r2SCANh gives Ni₂P (space group P6̄2m) a magnetic moment per atom of 0.00 Bohr magnetons per atom.
In experiments on LuPd3 (Pm-3m), a = 4.029 Å (diffraction). r2SCAN0 predicts that LuPd₃ (space group Pm3̄m) has a length of lattice vector a of 4.041 Å.
Measurements on KBH4 (P42/nmc) find a volume of 12.01 Å³/atom (diffraction). r2SCAN+D4 predicts that tetragonal KBH₄ has a cell volume per atom of 11.7 Å3/atom.
Measurements on ZnSiP2 (I-42d) find a bulk modulus of 97.5 GPa (powder). MS2 gives chalcopyrite ZnSiP2 (space group I-42d) a bulk modulus B of 98 GPa.
As measured, AgInO2 (R-3m) has a = 3.276, c = 18.875 Å (3-layer polytype, powder X-ray diffraction). vdW-DF2 gives delafossite AgInO₂ (space group R3̄m) a length of lattice vector a of 3.403 Å and a c lattice constant of 19.488 Å.
RPBE predicts that KBaB₅O₉ (space group P2₁/c) has a length of lattice vector a of 6.817 Å, a lattice parameter b of 14.962 Å, a c lattice constant of 8.853 Å and an interaxial angle β of 104.17 degrees.
PBE gives Eu₃Sb₄S₉ (space group Pnma) a magnetic moment per atom of 1.29 Bohr magnetons per atom.
In the lab, NbSe3 (P21/m) shows a volume of 21.30 Å³/atom (diffraction). r2SCAN+D4 gives NbSe₃ (space group P2₁/m) a cell volume per atom of 22.0 Å3/atom.
When HgTe (F-43m) is measured, the volume is 33.70 Å³/atom (diffraction). AM05 gives HgTe (space group F-43m) a cell volume per atom of 34.9 Å3/atom.
In experiments on As2O3 (P21/c), the band gap is 4.0 eV (monoclinic). G0W0 from HSE06 predicts that claudetite (As₂O₃) (based on the r²SCAN-rVV10 crystal structure) has a computed band-gap energy of 6.35 eV.
When Mo3Si (Pm-3n) is measured, the Young's modulus is 295 GPa (A15) and the C11 is 505 GPa (single crystal, nanoindentation). r2SCAN+rVV10 predicts that A15 Mo3Si (space group Pm-3n) has a shear modulus of a randomly oriented polycrystal of 143 GPa, a tensile modulus (isotropic) of 365 GPa, an isotropic Poisson's ratio of 0.275, a C11 of 509 GPa, a C12 of 151 GPa and a C13 of 151 GPa.
revPBE+D3 predicts that sanbornite (BaSi₂O₅) has a high-frequency dielectric constant of 2.76.